Compound	Symmetry	System	Method	Remark	Computed band gap Eg [eV]	expt.
TiCu	-	(11-20) slab, about 8 Å thick, with W for the outermost Ti	DFT-PBE	-	0.00	-
In2SeS	Pmn21	(100) surface, 4.1 Å film	HSE06@PBE	-	1.75	-
AsP (11-20)	R3m	21.8 Å film	DFT-PBE	doubtful: so small a gap may close between the k-points	0.03	bulk AsP (alloy, Cmce): band gap 0.23 eV (FTIR absorption)
Sb2SeTe2	R3m	two-dimensional structure, 1 layer	DFT-HSE06	-	1.15	bulk Sb2SeTe2 (alloy, R-3m): band gap 0.42 eV (98 K, FTIR)
Al2O3 (aluminium oxide)	R-3	(11-20) facet, 7.2 Å film	PBE0@PBE	-	6.11	bulk Al2O3 (R-3c): band gap 8.8 eV
CoPtCu (11-20)	P3m1	5.3 Å film	DFT-r2SCAN	-	0.00	-
BiTaSe4	-	sheet	DFT-PBE	-	0.00	-
GeCr2SiTe6	R3	two-dimensional structure, 2 layers	HSEsol	-	1.01	-
InGaPSb	R3m	(11-20) surface, 8.4 Å film	optB88-vdW	-	0.90	-
CdMgSTe	P3m1	-	DFT-HSE06	-	1.46	-
Mg2ZnO3 (001)	I4/mmm	6.3 Å film	DFT-PBEsol	-	2.14	-
YAl3P2N2	Cm	-	DFT (LDA)	-	0.67	-
In2Al5AsSb3P3	Cm	-	HSE06@PBE	-	1.26	-
Ga3Te2Se	Cm	sheet, 1 layer	r2SCAN+D3(BJ)	-	1.78	Ga3Te2Se (alloy, C2/m): band gap 1.78 eV (nanostructure, room-temperature photoluminescence)
ordered Sn0.5Ge0.25Si0.25 (11-20)	R3m	4.2 Å film, hydrogen-capped	DFT-r2SCAN	-	1.97	-
vacancy-ordered double perovskite rubidium hexabromostannate(IV)	-	(111) facet, 19.1 Å film	DFT-r2SCAN	-	1.82	-
alpha-stannous oxide	-	two-dimensional structure, 4 layers	DFT (LDA)	-	0.33	SnO (P4/nmm): optical gap 4.2 eV (nanostructure, 1 layer, electron energy-loss onset)
B4SbAs3	P-43m	-	AM05	-	0.94	-
BiSb3Se4Te2	Pm	two-dimensional structure, 1 layer	DFT-HSE06	-	1.32	-
orthorhombic Ca3NAs	-	-	HSE06@PBE	-	1.93	-
α-germanium monotelluride	-	-	HSE06@PBE	-	0.83	band gap 0.6 eV (distorted rock salt)
Y6Sc4InGaN12	C2/m	-	DFT (LDA)	-	0.37	-
Si3GeSn2	Imm2	(100) surface, 8.2 Å film, hydrogen-capped	DFT (LDA)	-	0.68	-
CdCl2 (cadmium(II) chloride)	Pnnm	(001) facet, 5.8 Å film	DFT-HSE06	-	3.69	bulk CdCl2 (phase not stated): band gap 6.7 eV (35 K, approximate, onset of interband transition above exciton peak, reflectance)
Co2AlSi2 (0001)	P-3m1	18.5 Å film	DFT-r2SCAN	-	0.00	-
ordered GeS0.5Se0.5	Pmc21	two-dimensional structure, 3 layers	GLLB-SC	-	1.67	bulk GeS0.5Se0.5 (alloy, Pnma): band gap 1.38 eV (polarised absorption and photoreflectance)
ZrSSe	-	two-dimensional structure	HSE03	-	1.17	-
CoNiGeSi	-	(001) slab, about 9 Å thick (on the ordered crystal's own axes)	DFT-PBEsol	-	0.00	-
Y2Sc3N5 (110)	I4/mmm	7.0 Å film	DFT-PBEsol	doubtful: the gap is so narrow that the bands may be crossed or inverted	0.11	-
BiSbI3Br3	-	two-dimensional structure	HSEsol	-	3.02	-
K3P (tripotassium phosphide)	P63/mmc	(0001) facet, 15.2 Å film	DFT-HSE06	-	0.73	-
wurtzite Si0.5Ge0.5 (10-10)	-	16.9 Å film, hydrogen-capped	HSE06@PBE	-	1.26	Si0.5Ge0.5 (alloy, amorphous): optical gap 1.45 eV (film, hydrogenated a-Si,Ge:H, about 50 at.% Ge, glow discharge, Tauc plot)